First-principles data

According to SevenNet-0 (machine-learned potential), AuCuRu4Sc6 (I4/mmm) has a G_Hill of 29.78 GPa, an E_Hill of 83.15 GPa, a highest Gamma-point phonon wavenumber of the calculated cell of 239.6 cm-1, a mixing energy relative to Sc3Ru2Au and Sc3Ru2Cu in the P4/mmm structure of 1.402 meV/atom, an isotropic Poisson ratio (VRH) of 0.396 and a longitudinal acoustic velocity (polycrystalline average) of 4.823 km s⁻¹.

According to r²SCAN, Cs2GeI4 (I4/mmm) has a calculated widest DOS gap near the Fermi level EF of 1.143 eV and a calculated E_LUMO − E_HOMO of 1.143 eV.

At the HSE level, a S substitutional on O (S_O) (site 1 of 8) in Ge2HfO8Ti (Pm) (doped with 12.5% sulfur) (remark: doubtful: the cells may differ in a second way, such as a distortion that only some of them made, so their differences needn't come from the stated change) shows an average bond length at the dopant site (3 nearest neighbors) of 2.376 Å.

Experiment gives GaP0.25As0.75 (alloy, F-43m) a band gap of 1.72 eV (film, photoluminescence). At the MS1 level, a neutral Ga-on-As antisite defect (Ga_As) (site 2 of 2) in ordered GaP0.25As0.75 (P-4m2) (32-atom supercell) shows a calculated widest DOS gap near the Fermi level EF of 0.521 eV and a calculated E_LUMO − E_HOMO of 0.000 eV.

At the LDA level, Si2Te2I (P-1) (remark: doubtful: it includes the strain energy of another functional's geometry) shows a formation enthalpy of -0.14 eV per atom.

In experiments on OZn (F-43m), the band gap is 3.27 eV (zinc blende). At the DD-PBE0 level, zinc-blende OZn shows a calculated widest DOS gap near the Fermi level EF of 2.774 eV and a calculated E_LUMO − E_HOMO of 2.774 eV.

According to PET-OMat-S (machine-learned potential), substitutional Co (Co_Rh) in fcc Rh (substitution level 1/27) has a ΔE_sub of 0.26 eV.

At the PBEsol+D3 level, a neutral vacancy on the Ga sublattice (V_Ga) (next to 1 Ga and 3 P) in AsGa3P2 (C2/m) (pure-element reservoirs, 36-atom supercell) (remark: doubtful: it includes the strain energy of another functional's geometry) shows a formation energy of 3.11 eV.

According to GGA-PBEsol, CoTa5 (C2/m) has a Debye temperature derived from elastic moduli of 286.0 K.

At the HSE level, the (100) face of AgCu6 (Immm) (5.3 Å thick) (remark: doubtful: it includes the strain energy of another functional's geometry) shows a surface energy per unit area of 1.36 J m⁻².

According to LDA, the (010) face of Ge3SSeTe (Cm) (4.0 Å thick) (remark: doubtful: it includes the strain energy of another functional's geometry) has a surface energy per unit area of 0.36 J m⁻².

At the PBEsol+DMFT level, a neutral vacancy on the Hf sublattice (V_Hf) (site 2 of 2) in C5Hf4Nb (C2/m) (30-atom supercell) shows a long-time d-shell moment in the paramagnet (maximum over sites) of 0.042 μB and a maximum equal-time d-shell moment of 1.628 μB.

According to r2SCAN+SOC, neutral interstitial S (S_i) in CHfSZr (R3m) (28-atom supercell) has a D(E) averaged from about 0.4 eV below to about 0.4 eV above EF of 0.197 states/eV per atom.

At the GGA-PBEsol level, Au3MoPd12 (P4/mmm) shows a D(E) averaged from about 0.4 eV below to about 0.4 eV above EF of 1.091 states/eV per atom.

At the r²SCAN level, Fe substituting for Mn in MgMnPt2 (P4/mmm) (1 in 8) (remark: not the ground state; doubtful: it includes the strain energy of another functional's geometry) shows a ΔE_sub of 0.96 eV.

At the LDA level, CoSiZr (P2_1/m) shows a D(E) averaged from about 0.4 eV below to about 0.4 eV above EF of 0.714 states/eV per atom.

At the vdW-DF3-opt1 level, Mo substituting for Al in B2 RuAl (Pm-3m) (1 in 16) shows a D(E) averaged from about 0.4 eV below to about 0.4 eV above EF of 0.714 states/eV per atom.

According to TM, a neutral Sc-on-Ru antisite defect (Sc_Ru) in Al2RuSc3 (P4/mmm) (24-atom supercell) has a D(E) averaged from about 0.4 eV below to about 0.4 eV above EF of 0.549 states/eV per atom.

According to r²SCAN, BGe10Sn (P1) (middle impurity pair) (remark: doubtful) has a defect pairing energy (negative when pairing is favourable) of 0.043 eV.

According to MACE-MPA-0+D3(BJ) (machine-learned potential), Al3In9P2Sb10 (Cm) has a volume of 31.4 Å3/atom.

According to GGA-PBEsol, Al3PAs2 (Imm2) (remark: doubtful) has an electron effective mass m* of 0.31 m₀.

When BaAl4 (I4/mmm) is measured, a = 4.566, c = 11.278 Å (body-centred tetragonal BaAl4 type). According to r²SCAN, BaAl4 (I4/mmm) has a lattice constant a of 4.559 Å and a cell parameter along the c axis of 11.33 Å.

According to r²SCAN, TaNb3Au2 (Imma) has a volume of 17.8 Å3/atom.

According to HSE, the (110) face of AgGa5Mg4 (P4/mmm) (6.3 Å thick) has a D(E) averaged from about 0.2 eV below to about 0.2 eV above EF of 0.390 states/eV per atom.

According to rev-vdW-DF2, a neutral vacancy on the Ge sublattice (V_Ge) in GePt7 (Fm-3m) (Pt-rich environment, 32 atoms per supercell) has a formation energy of 0.48 eV.

At the PET-OMAD-S (machine-learned potential) level, Ag2AuMg3 (P4/mmm) shows a C44 of 52.40 GPa, an isotropic Poisson ratio (VRH) of 0.323, a longitudinal acoustic velocity (polycrystalline average) of 3.803 km s⁻¹, a polycrystalline transverse sound velocity of 1.944 km s⁻¹ and a Debye temperature derived from elastic moduli of 249.7 K.

At the GGA-PBEsol level, PbSe2Sr (R-3m) (remark: without LO-TO splitting) shows a maximum zone-center phonon frequency (no LO-TO splitting) of 146 cm-1.

According to r²SCAN, Re substituting for Fe in Be4FeSi (F-43m) (12.5% Re) has a calculated widest DOS gap near the Fermi level EF of 0.709 eV and a calculated E_LUMO − E_HOMO of 0.000 eV.

At the GGA-PBEsol level, the (010) face of Pd3Pt4 (Immm) (9.8 Å thick) shows an E_vac − EF of 5.57 eV.

According to r²SCAN, the (100) face of AgCa2Pd2 (Immm) (4.5 Å thick) has a surface energy per unit area of 1.00 J m⁻².

According to HSE, the (100) surface of Nb6WPd (I4/mmm) (4.6 Å film) has a D(E) averaged from about 0.2 eV below to about 0.2 eV above EF of 1.007 states/eV per atom.

According to r²SCAN, the (110) face of wurtzite-derived Mg2N3Sb (10.2 Å thick) has a conduction band minimum below the vacuum level of 4.12 eV.